Computed values

monoclinic BiNaO2 [C2/c] was studied in DD-r2SCANH with spin-orbit coupling, where its calculated band gap equals 2.56 eV.
PbZr3Se4 [P-6m2] was studied in DFT (PBEsol), where its calculated band gap equals 0.00 eV.
Within r2SCAN+rVV10, monoclinic ZnCu2I6 [P2] is found to have a calculated band gap of 0.00 eV.
monoclinic NbSe2Br2 [C2/m] was studied in vdW-DF-cx, where its calculated band gap equals 0.59 eV.
Within optB86b-vdW, orthorhombic PbCaBr4 [Fdd2] is found to have a calculated band gap of 3.40 eV.
Within hybrid DFT (HSE06), BaSrNI [P2/m] is found to have a calculated band gap of 2.09 eV.
tetragonal OsRuLu4 [P4/mmm] was studied in DFT (r2SCAN), where its calculated band gap equals 0.00 eV.
Within HSE06+D3, orthorhombic HfGeTe4 [Pmn21] is found to have a calculated band gap of 0.86 eV. In experiments on HfGeTe4 (Cmc21), the band gap is 0.6 eV (UV-vis-NIR absorption).